How well do first-principles methods describe Li2ZnGeS4 (Pc)?

Band gap. Calculations give 4.58 eV with DD-r2SCANH with spin-orbit coupling, 3.90 eV with hybrid DFT (HSE06), 3.18 eV with DFT (r2SCAN), 3.14 eV with r2SCAN+rVV10 and 4.76 eV with an optimally tuned hybrid with spin-orbit coupling. In the lab it is 3.49 eV (β, monoclinic).

Volume. Calculations give 19.76 Å³/atom with r2SCAN+rVV10, 20.22 Å³/atom with hybrid DFT (HSE06) and 20.05 Å³/atom with DFT (r2SCAN). Measurements give 19.84 Å³/atom (296 K, diffraction).